First-principles data

formula, symmetry, theory, result, experiment
rhombohedral Ba₂LaI₇, R3̄m, DFT-HSE06, computed VBM–CBM gap 3.9 eV, -
tetragonal ScAg₂, I4/mmm, DFT-r2SCAN, shear elastic modulus 40 GPa; modulus of elasticity 106 GPa, -
tetragonal Ca₂MnO₃Cl, P4/nmm, DFT-r2SCAN, average volume per atom 14 Å3/atom, -
tetragonal Ag₂Se, P4̄m2, DFT-PBE, total magnetic moment per atom 0.0 μB/atom, -
double perovskite La₂MnFeO₆, P2₁/c, r2SCAN+U, energy of the lowest non-ferromagnetic order relative to the ferromagnetic state -84 meV per magnetic atom, -
HBO2, Cmc21, r2SCAN+rVV10, ΔHf -1.9 eV/atom, "HBO2 (phase not stated): formation enthalpy -794.25 kJ/mol, or -2.058 eV/atom (298.15 K)"
tetragonal Rb₂VNF₅, I4/mmm, r2SCAN+U, ρ 3.15 g/cm^3; energy above the lowest-energy combination of other phases 168 meV atom⁻¹, -
tetragonal MgCu₅Al₂, P4/mmm, DFT-PBE, average volume per atom 13 Å3/atom, -
MgGa4, Immm, DFT-PBE, bulk modulus 48 GPa, -
orthorhombic ScZr₂Ni₄Al₂Si₂, Immm, DFT-PBE, computed VBM–CBM gap 0.0 eV, -
tetragonal Mn₂NH, P4/mmm, DFT-r2SCAN, total magnetic moment per atom 0.1 μB/atom, -
trigonal SrMgZnN₂, P3m1, DFT-r2SCAN, average volume per atom 14 Å3/atom, -
Na2Fe3SbO8, P4332, r2SCAN+U, ΔHf -1.7 eV/atom, -
cubic YAl₂, Fd3̄m, DFT-r2SCAN, ΔHf -0.6 eV/atom, "formation enthalpy -160 kJ/mol (give or take 0.026, at 298 K, by high-temperature Calvet calorimetry)"
cubic CaLaRu₄, F4̄3m, DFT-PBE, average volume per atom 19 Å3/atom, -
hexagonal BaPaNbO₆, P6₃22, DFT-r2SCAN, ΔHf -3.4 eV/atom, -